Computed values

In experiments on PbTe (Fm-3m), the volume is 33.36 Å³/atom (120 K, diffraction). At the MS2 level, lead telluride (#194) shows an atomic volume of 34.0 Å³/atom.
In the lab, CrPt3 (Pm-3m) shows a net moment of 0.63 μB/atom (from the magnetisation, on an annealed alloy). At the DFT (LDA) level, L12 CrPt3 (#221) (+1.5% (001) biaxial strain, out-of-plane dimension fixed) shows a magnetization M of 0.65 μ_B/atom.
At the HSE06@PBE level, In2GaN3 (#164) (+2% (0001) biaxial strain, out-of-plane dimension fixed) shows a theoretical min. direct gap of 1.238 eV.
At the DFT (PBEsol) level, NbVMo2 (F-43m) shows an incompressibility of 237 GPa.